Formula; Symmetry; System; experiment; Method; Result
Hf2Si; I4/mcm; on the lattice of Hf2Ga; -; LDA; N(E) within ~0.2 eV of EF 0.440 states/eV per atom
Na4HI3; Pm-3m; -; -; PBEsol; heat of formation -1.00 eV per atom
In; I4/mmm; +1.2% uniaxial strain along [100]; unstrained In (I4/mmm): volume = 26.02 Å³/atom (diffraction); PBEsol; volume per atom 25.6 A^3/atom
VCd3; I4/mmm; on the lattice of VAl3; -; WC; net magnetization 0.58 Bohr magnetons per atom